Calculated properties

[DFT (LDA)] ilmenite-type ZnSnO3 (R-3): lowest ω_opt(Γ) (< 0 if imaginary) = 126.1 cm-1
[PET-OMat-S (machine-learned potential)] BeCu2GeTe2Se2 (C2, monoclinic): enthalpy of formation = -0.25 eV per atom
[AM05] Hf2MoAu (P4/mmm, tetragonal): density of states N(E) averaged over approximately E_F ± 0.2 eV = 0.748 states/eV per atom, mean Fermi velocity ⟨v_F⟩ = 4.262 10⁵ m/s
[WC] Cd2GeSiAs4 (I-4, tetragonal): mean atomic volume = 24.5 Å3/atom
[DFT-r2SCAN] HgSnSe (P3m1, trigonal): mean atomic volume = 29.0 Å3/atom
[r2SCAN+D3(BJ)] NbS2F2 (P-1, triclinic): lowest ω_opt(Γ) (< 0 if imaginary) = 120.3 cm-1
[GAM] In5P2AsSb2 (I-4m2): C44 = 31.27 GPa, VRH Poisson's ratio = 0.245, empirical Vickers hardness estimate = 3.740 GPa, polycrystalline P-wave velocity = 3.834 km/s, S-wave velocity of the polycrystalline material = 2.228 km/s, Debye temperature (elastic) = 232.4 K
[DFT-HSE06] Ga2PAs (P3m1, trigonal), -1% biaxial strain in the (0001) plane: calculated lowest direct bandgap = 1.854 eV [experiment: GaP0.5As0.5 (alloy, F-43m): smallest direct gap 2.04 eV (polycrystal, 1e+17 carriers per cm³, 300 K, electroreflectance)]
[MACE-MPA-0 (machine-learned potential)] HP3-SiS2, -1.6% biaxial strain in the (100) plane: mean atomic volume = 22.7 Å3/atom [experiment: unstrained SiS2 (I-42d): volume 21.34 Å³/atom (diffraction)]
[OFR2] WAl5 (R32, rhombohedral), +3.6% uniaxial strain along [1-100]: density of states N(E) averaged over approximately E_F ± 0.2 eV = 0.251 states/eV per atom, strain energy per atom = 10.27 meV per atom, uniaxial stress σ (positive in tension) = 5.861 GPa
[DFT-HSE06] Cu2SiSe3 (Imm2): mean atomic volume = 21.0 Å3/atom
[DFT-r2SCAN] Hf3Zr2TiAu3Cu3 (Cmm2, orthorhombic): calculated electronic band gap = 0.00 eV